Crystal & Symmetry & Case & Theory & Remark & Computed least direct gap [eV] & experiment \\
\hline
cristobalite-type BPO4 & I-4 & on the r2SCAN structure & LAK & - & 8.40 & - \\
FeSO4 & Pnma & - & r2SCAN0 & - & 5.38 & - \\
Na3VB6O13 & P212121 & - & PBE0 & it relaxed far from the starting structure & 6.18 & - \\
NaGe$_3$P$_3$ & Pmc2$_1$ & - & r2SCANh & - & 2.17 & - \\
Cs$_2$Ag$_2$TiS$_4$ & P4$_2$/mcm & based on the r²SCAN-rVV10 crystal structure & an optimally tuned hybrid with spin-orbit coupling & - & 3.48 & - \\
SrSeO$_4$ & P2$_1$/c & - & HSE06 & - & 6.07 & - \\
magnesite (MgCO$_3$) & R-3c & - & r2SCAN0 & - & 9.05 & - \\
gahnite (ZnAl$_2$O$_4$) & - & at the r2SCAN geometry & HSE06 with spin-orbit coupling & - & 5.99 & - \\
ZrSeS & P3m1 & - & vdW-DF-cx & - & 1.19 & - \\
NaCl-type LaP & - & - & vdW-DF2 & - & 0.42 & - \\
Ga$_4$SnS$_7$ & Pc & at the r2SCAN geometry & CAM-B3LYP & - & 6.17 & band gap = 3.1 eV \\
rock-salt LiCl & Fm-3m & on the r2SCAN structure & HSE06 & - & 7.78 & band gap = 9.4 eV \\
SrMg3SiN4 & I41/a & - & BEEF-vdW & - & 2.82 & - \\
NaCl & - & - & PBE0 & - & 7.18 & band gap = 8.5 eV (rock-salt, approximate) \\
KSb & P21/c & - & RPBE & - & 0.68 & band gap = 0.9 eV \\
Ba$_3$Sr$_2$Ti$_5$O$_{15}$ & C2/m & at the r2SCAN geometry & r2SCANh & - & 3.13 & Ba0.6Sr0.4TiO3 (alloy, Pm-3m): smallest direct gap = 3.55 eV (film, optical transmission) \\
Cs$_2$ZnGe$_3$Te$_8$ & P2$_1$2$_1$2$_1$ & - & HSE06+D3 & - & 1.10 & band gap = 1.07 eV (orthorhombic) \\
pyrophanite (MnTiO$_3$) & R-3 & based on the r²SCAN + U crystal structure & TASK & - & 2.63 & - \\
PrAlO3 & R-3c & - & PBE0 & 4f levels left out & 6.33 & - \\
B2 CsI & - & based on the r²SCAN-rVV10 crystal structure & CAM-B3LYP & - & 7.80 & band gap = 6.2 eV \\
phenacite-type Ge$_3$N$_4$ & - & - & r2SCAN-L & - & 2.17 & - \\
BaSrTi$_2$O$_6$ & Fm-3m & at the r2SCAN geometry & r2SCAN with spin-orbit coupling & - & 2.20 & BaSrTi2O6 (alloy, Pm-3m): smallest direct gap = 3.96 eV (film, optical transmittance) \\
Ba2YInSe5 & Cmc21 & - & PBE0 & - & 2.76 & band gap = 2.31 eV (powder, diffuse reflectance) \\
ilmenite NaBiO$_3$ & - & at the r2SCAN geometry & DD-RSH-CAM with spin-orbit coupling & - & 3.96 & - \\